Simulation summary

r2SCAN run on Hf3SiO8 (I-42m), on the lattice of Hf3GeO8 (remark: without LO-TO splitting) finished: maximum zone-center phonon frequency (no LO-TO splitting) = 834 1/cm
LDA run on GeSi3 (I-42d), -1.5% uniaxial strain along [100] (remark: without LO-TO splitting) finished: maximum zone-center phonon frequency (no LO-TO splitting) = 507 1/cm; vs experiment: Si0.75Ge0.25 (diamond-type random alloy, Fd-3m): highest zone-centre phonon 502 cm⁻¹ (film, 300 K, Raman scattering)
HSE06 run on Zr-Cd-Ga compound ZrCdGa2 (No. 123), at a pressure of 1.5 GPa (remark: without LO-TO splitting) finished: maximum zone-center phonon frequency (no LO-TO splitting) = 220 1/cm
HSE06 run on La2NiZn (Amm2), at 1.5 GPa (remark: without LO-TO splitting) finished: maximum zone-center phonon frequency (no LO-TO splitting) = 183 1/cm
PET-OMAD-S+D3(BJ) (machine-learned potential) run on Zr3SeS5 (R3) (remark: without LO-TO splitting) finished: maximum zone-center phonon frequency (no LO-TO splitting) = 337 1/cm
r2SCAN run on InAlBP3 (No. 8) (remark: without LO-TO splitting) finished: maximum zone-center phonon frequency (no LO-TO splitting) = 679 1/cm
GFN1-xTB (tight binding) run on TiWSSe3 (No. 156) (remark: doubtful: it relaxed to a cell whose proportions differ from the given one's by over 8%; without LO-TO splitting) finished: maximum zone-center phonon frequency (no LO-TO splitting) = 358 1/cm
HSE06 run on InAl3P3As (No. 6) (remark: without LO-TO splitting) finished: maximum zone-center phonon frequency (no LO-TO splitting) = 443 1/cm
PET-MAD-S 1.6 (machine-learned potential) run on ScSbS2 (No. 1) (remark: doubtful; without LO-TO splitting) finished: maximum zone-center phonon frequency (no LO-TO splitting) = 347 1/cm
r2SCAN run on KLiCu2Br4 (potassium lithium copper bromide) (No. 23), uniaxial [010] strain of +1% (remark: without LO-TO splitting) finished: maximum zone-center phonon frequency (no LO-TO splitting) = 302 1/cm
r2SCAN run on nickel carbide (No. 167), uniaxial [11-20] strain of +2% (remark: without LO-TO splitting) finished: maximum zone-center phonon frequency (no LO-TO splitting) = 689 1/cm
r2SCAN+D3(BJ) run on arsenic triselenide (No. 12), uniaxial [100] strain of +3%, laterally clamped (remark: without LO-TO splitting) finished: maximum zone-center phonon frequency (no LO-TO splitting) = 252 1/cm
PET-OMAD-S (machine-learned potential) run on PbZn3Se2Te2 (Cm) (remark: without LO-TO splitting) finished: maximum zone-center phonon frequency (no LO-TO splitting) = 220 1/cm
HSE06 run on PtCoO2 (platinum cobalt oxide) (No. 166) (remark: without LO-TO splitting) finished: maximum zone-center phonon frequency (no LO-TO splitting) = 776 1/cm; vs experiment: highest zone-centre phonon 728 cm⁻¹ (delafossite, A1g, highest of Raman-active modes only, Raman scattering)
HSE06 run on Sr-Ca-Au-Zn compound SrCaAu2Zn (No. 44), uniaxial [001] strain of +1% (remark: without LO-TO splitting) finished: maximum zone-center phonon frequency (no LO-TO splitting) = 150 1/cm
PBEsol run on Sc2GaN3 (scandium gallium nitride) (No. 12) (remark: without LO-TO splitting) finished: maximum zone-center phonon frequency (no LO-TO splitting) = 681 1/cm